First-principles data

At the HSE06 level, Al3RhO6 in R-3 shows a calculated bandgap of 4.46 eV. According to HSE06, trigonal BaSr₂CdSi₂O₈ in P-3 has a calculated bandgap of 5.61 eV. At the HSE06 level, monoclinic LuSbO₄ in C2/c shows a calculated bandgap of 3.97 eV. According to HSE06, monoclinic HeCdV₂O₆ in C2/m has a calculated bandgap of 4.14 eV. According to HSE06, C3H3PN2 in Cm has a calculated bandgap of 5.38 eV. At the r²SCAN level, tetragonal Mn₂Pd₄AlSb in P4/mmm shows a calculated bandgap of 0.00 eV. According to r²SCAN, monoclinic NaLi₂N₃ in P2/m has a calculated bandgap of 0.00 eV. According to HSE06, hexagonal LaZn₃P₃ in P6₃/mmc has a calculated bandgap of 0.64 eV. Measurements on it find a band gap of 0.4 eV (hexagonal ScAl3C3-type, powder, UV-Vis diffuse reflectance).